Simulation summary

According to a photodiode's simulation (drift-diffusion, with HSE06's gap and AMSET on r2SCAN's bands), rhombohedral K<sub>2</sub>Na<sub>2</sub>ZnAs<sub>2</sub> (space group R-3m, rhombohedral) has a photodiode f<sub>3dB</sub> of 1.33 GHz, a product of 3 dB bandwidth and QE of 0.95 GHz, a saturation photocurrent density of 261.8 A/cm² and a QE (λ = 630 nm) of 71 %.
According to r2SCAN meta-GGA, orthorhombic SrB<sub>2</sub>O<sub>4</sub> (space group Aea2, orthorhombic) has an enthalpy of formation of -2.91 eV per atom.
According to r2SCAN meta-GGA, Ac2O3 (space group Pnma) has a magnetization M of 0.00 Bohr magnetons per atom.
At the DFT (PBEsol) level, cubic Li<sub>2</sub>AgAu (space group Fm-3m, cubic) shows an enthalpy of formation of -0.36 eV per atom.
At the DFT (PBEsol) level, an orthorhombic Cr<sub>3</sub>BeSiB<sub>4</sub>(1 1 0) slab (space group Imm2, orthorhombic) (spin-restricted) shows a surface energy σ of 2.40 J/m^2.
According to Boltzmann equation in PBEsol, K3LiSi4 (space group Pnma) (temperature: 300) has an average phonon thermal conductivity at 300 K from Boltzmann transport with the PBEsol functional of 0.57 W m⁻¹ K⁻¹, a smallest eigenvalue of κ<sub>lat</sub> (PBEsol, phonon BTE, T = 300 K) of 0.54 W m⁻¹ K⁻¹, a lattice thermal conductivity anisotropy κ<sub>max</sub>/κ<sub>min</sub> at 300 K (PBEsol, BTE) of 1.10, an average phonon linewidth-to-frequency ratio at 300 K from the Boltzmann transport equation with PBEsol of 5.10 % and an interband tunnelling share of κ<sub>lat</sub> at 300 K (Boltzmann equation, PBEsol functional) of 36.00 %.
According to r2SCAN+U, of the electrons alone, at long wavelengths, TiV2O7 (space group Pa-3) has a birefringence δ of 0.000 and an index of refraction (n) of 2.173.
According to HSE06 hybrid DFT, orthorhombic ZrTiO<sub>4</sub> (space group Pca2<sub>1</sub>, orthorhombic) has a calculated minimum vertical gap between the valence and conduction bands of 4.77 eV, a calculated fundamental gap including spin–orbit effects of 4.77 eV, a mass density of 5.20 g/cm^3 and an energy above the convex hull of competing phases of 20 meV per atom. When ZrTiO4 (alloy, Pbcn) is measured, the band gap is 3.65 eV (diffuse reflectance at room temperature). When ZrTiO4 (orthorhombic, Pbcn) is measured, the density is 5.15 g/cm³ (theoretical density from unit cell).
According to r2SCAN+rVV10, hexagonal NaSnN (space group P6<sub>3</sub>mc, hexagonal) has a calculated band gap of 1.39 eV.
At the r2SCAN meta-GGA level, tetragonal VH<sub>2</sub> (space group I4/mmm, tetragonal) shows a mass density of 4.40 g/cm^3, an energy above the convex hull of competing phases of -92 meV per atom and a density of states at the Fermi level of 0.41 per eV per atom. In the lab, VH2 (Fm-3m) shows a density of 4.51 g/cm³.
According to Boltzmann equation in PET-MAD, on a structure that the potential relaxed and DFT didn't, monoclinic Zn<sub>13</sub>Sb<sub>10</sub> (space group C2, monoclinic) (temperature: 300) has a mean relative phonon linewidth at 300 K (BTE, machine-learning potential) of 11.36 %.
At the r2SCAN meta-GGA level, orthorhombic La<sub>3</sub>Ni<sub>4</sub>P<sub>4</sub> (space group Immm, orthorhombic) shows a mass density of 6.77 g/cm^3, an energy above the convex hull of competing phases of 35 meV per atom, a cohesive energy of 5.16 eV per atom and a density of states at the Fermi level of 0.44 per eV per atom.
According to r2SCAN meta-GGA, NiB12 (space group R-3m) has a calculated minimum vertical gap between the valence and conduction bands of 0.75 eV.
At the r2SCAN meta-GGA level, a monoclinic SrLaAlO<sub>4</sub>(1 0 -1) slab (space group P2<sub>1</sub>/c, monoclinic) shows a surface energy σ of 1.19 J/m^2.
At the HSE06 hybrid DFT level, monoclinic KTlIn<sub>2</sub>TeSe<sub>3</sub> (space group C2, monoclinic) shows a calculated minimum vertical gap between the valence and conduction bands of 2.64 eV.
At the r2SCAN meta-GGA level, cubic CaMg<sub>3</sub>O<sub>4</sub> (space group Pm-3m, cubic) shows an optical dielectric constant of 3.25, a lowest zone-centre optical mode frequency of 214 1/cm and a top of the phonon spectrum at Γ with the LO–TO correction applied of 711 1/cm.
At the Boltzmann equation in PET-MAD, on a structure that the potential relaxed and DFT didn't level, rhombohedral NaAlSi<sub>7</sub>P<sub>2</sub> (space group R3m, rhombohedral) (temperature: 300) shows a MLIP-BTE ⟨κ<sub>lat</sub>⟩ at 300 K of 13.07 W m⁻¹ K⁻¹, a largest eigenvalue of the κ<sub>l</sub> tensor at 300 K (MLIP + BTE) of 18.74 W m⁻¹ K⁻¹, a LTC in the most thermally resistive direction at 300 K from the phonon Boltzmann equation with MLIP force constants of 1.73 W m⁻¹ K⁻¹, a lattice thermal conductivity anisotropy ratio κ<sub>max</sub>/κ<sub>min</sub> at 300 K (BTE, machine-learned potential) of 10.84, a Tr(κ<sub>L</sub>)/3 of the isotope-pure crystal at 300 K from the phonon Boltzmann equation with an ML interatomic potential of 13.30 W m⁻¹ K⁻¹ and a mean relative phonon linewidth at 300 K (BTE, machine-learning potential) of 0.73 %.
According to r2SCAN meta-GGA, orthorhombic CaNi<sub>2</sub>O<sub>4</sub> (space group Pnma, orthorhombic) has an enthalpy of formation of -1.73 eV per atom.
According to r2SCAN meta-GGA, monoclinic Pt<sub>2</sub>InSbSe<sub>2</sub> (space group P2<sub>1</sub>, monoclinic) has a calculated band gap of 0.00 eV.
According to r2SCAN+rVV10, hexagonal InGaSe<sub>3</sub> (space group P6<sub>1</sub>, hexagonal) has a magnetization M of 0.00 Bohr magnetons per atom.
At the r2SCAN+U level, an orthorhombic MnTi<sub>2</sub>O<sub>5</sub>(0 0 1) slab (space group Cmcm, orthorhombic) shows a surface energy σ of 0.90 J/m^2.
At the r2SCAN meta-GGA level, CaYZn4 (space group Immm) shows a magnetization M of 0.00 Bohr magnetons per atom.
According to Boltzmann equation in r2SCAN+U, trigonal Tl<sub>2</sub>V<sub>3</sub>O<sub>7</sub> (space group P31c, trigonal) (temperature: 300) has a mean fractional phonon linewidth ⟨Γ/ω⟩ at T = 300 K from r²SCAN+U of 4.4 % and a proportion of κ<sub>lat</sub> carried by intermode tunnelling at 300 K calculated with r2SCAN+U of 56 %.
At the PBE0 level, orthorhombic LuZn<sub>2</sub>Hf<sub>2</sub>F<sub>15</sub> (space group C222, orthorhombic) shows an enthalpy of formation of -3.58 eV per atom.